compound; space group; case; theory; result; experimental value
RbIrS₂; R3m; on the lattice of CsIrS2; DFT-r2SCAN; "mean distance to the nearest neighbour 2.664 Å; mean distance from the Rb site to its 16 nearest neighbours 3.703 Å"; -
rock-salt BP; -; -; DFT (LDA); volume 10 Å³ per atom; BP (F-43m): volume = 11.77 Å³/atom (diffraction)
In₅GaSe₆; Cm; -; HSE06+D3(BJ); mean electron effective mass 0.18 electron masses; -
GaAl₂N₃; I-4m2; -3% biaxial strain in the (001) plane, other dimensions held; MS2; computed smallest direct gap 3.919 eV; GaAl2N3 (alloy, P63mc): band gap = 4.87 eV (film, optical transmittance and reflectance)
CaRhGeSi₂; I4mm; -; DFT-HSE06; volume 18 Å³ per atom; -
Rb₂MgH₄; I4/mmm; -; GW (G0W0 from r2SCAN); computed band gap 5.7 eV; -
ordered Mg₀.₄Cd₀.₆S₀.₈Se₀.₂; Imm2; +0.75% biaxial strain in the (001) plane; DFT-r2SCAN; "lowest optical phonon at the zone centre (negative if imaginary) 41.94 cm⁻¹; mean electronic relative permittivity 4.839; long-wavelength refractive index (mean over directions) 2.200"; -
Li₄SrSb₂; R-3m; -; DFT (LDA); mean electron effective mass 0.35 electron masses; -
Cs₂Pb₂O₃; R-3m; -; DFT-r2SCAN; mean electron effective mass 0.34 electron masses; -
Ag3Sb; Pmmn; +2.25% biaxial strain in the (010) plane, other dimensions held; MS0; computed band gap 0.0 eV; unstrained Ag3Sb (phase not stated): band gap = 0 eV (metallic, no gap)
MgTiRhAl; F-43m; -; LAK; formation energy -0.6 eV per atom; -
Ta₅Mo₃; Im-3m; -; DFT (LDA); volume 16 Å³ per atom; -